Simulation summary

crystal	symmetry	case	functional	remark	result	experimental value
FePd4 intermetallic	I4/m	uud spin arrangement	v2-sregTM	-	maximum spin magnetic moment on a single atom 3.313 Bohr magnetons	-
CoFCl	P2_1/m	parallel magnetic moments	DFT-HSE06	-	maximum spin magnetic moment on a single atom 2.706 Bohr magnetons	-
UPtGa5 intermetallic	P4/mmm	-	DFT-HSE06	doubtful	maximum spin magnetic moment on a single atom 1.974 Bohr magnetons	ordered moment 0.24 μB (for U, neutron diffraction)
CaVF5	Immm	-	DFT-r2SCAN	not the ground state	maximum spin magnetic moment on a single atom 1.866 Bohr magnetons	-
hafnium tantalum vanadium oxide HfTaV2O6	R3	-	DFT-HSE06	not the ground state	maximum spin magnetic moment on a single atom 2.547 Bohr magnetons	-
Cu2MnSiSe4	I-42m	-	DFT-r2SCAN	-	maximum spin magnetic moment on a single atom 4.368 Bohr magnetons	-
copper cobalt rhodium fluoride CuCoRhF6	P312	-	DFT-r2SCAN	doubtful: the run may have ended in a false, metastable or unconverged electronic or spin state	maximum spin magnetic moment on a single atom 2.610 Bohr magnetons	-
C4H12Br4FeN	F-43m	-	DD-RSH-CAM	-	maximum spin magnetic moment on a single atom 4.315 Bohr magnetons	-
PbCrF6	Fm-3m	-	DFT-r2SCAN	-	maximum spin magnetic moment on a single atom 1.788 Bohr magnetons	-
La2FeCoO6	R-3	-1.5% uniaxial strain along [0001]	BLYP	-	maximum spin magnetic moment on a single atom 3.540 Bohr magnetons	-
Na2VS2F	C2/m	-	HISS	-	maximum spin magnetic moment on a single atom 1.854 Bohr magnetons	-
strontium nickel oxide Sr2NiO4	I4/mmm	AFM, alternating (101) planes	DFT-HSE06	-	maximum spin magnetic moment on a single atom 0.645 Bohr magnetons	-
C20H16Br4FeS8Se8	P-1	biaxially strained by -2.4% in the (010) plane	HSE06+D3(BJ)	-	maximum spin magnetic moment on a single atom 3.997 Bohr magnetons	-
cobalt chromium gallium oxide Co2CrGaO6	R3	biaxially strained by -1.6% in the (0001) plane	DFT-PBEsol	-	maximum spin magnetic moment on a single atom 2.502 Bohr magnetons; median optical excitation energy 1.281 eV; total energy per atom referenced to zero strain 5.848 meV/atom; half-trace of the in-plane stress tensor (compression negative) -6.329 GPa	-
cesium rubidium rhodium oxide Cs3RbRhO4	Cm	[010]–[100] shear strain: +3.6%	DFT-HSE06	-	maximum spin magnetic moment on a single atom 1.705 Bohr magnetons; total energy per atom referenced to zero strain 1.311 meV/atom; shear component of the stress tensor 0.322 GPa	-
RhSeSO8	Cm	-	SCAN+rVV10	-	maximum spin magnetic moment on a single atom 0.538 Bohr magnetons	-
GdCuF6	R-3m	-	DFT-HSE06	-	maximum spin magnetic moment on a single atom 6.851 Bohr magnetons	-
vanadium indium oxide V2InO6	C2/m	-	DFT-HSE06	-	maximum spin magnetic moment on a single atom 0.576 Bohr magnetons	-
Li2MnSiSe4	I-42m	+2.25% biaxial strain in the (001) plane, other dimensions held	r2SCANh	-	maximum spin magnetic moment on a single atom 4.514 Bohr magnetons	-
lutetium cobalt gallium oxide LuCoGaO4	Cm	-	r2SCAN+rVV10	-	maximum spin magnetic moment on a single atom 2.517 Bohr magnetons	-
Rb3MnO4	I-42m	at 1 GPa	DD-r2SCANH	-	maximum spin magnetic moment on a single atom 1.961 Bohr magnetons	-
monoclinic Cr5Te8	C2/m	-	HSEsol	-	maximum spin magnetic moment on a single atom 3.467 Bohr magnetons	-
EuSrTi2O6	I-42m	at 4 GPa	HSE12s	-	maximum spin magnetic moment on a single atom 6.711 Bohr magnetons	-
tantalum titanium vanadium oxide Ta2TiVO8	Cmmm	-	HISS	-	maximum spin magnetic moment on a single atom 2.389 Bohr magnetons	-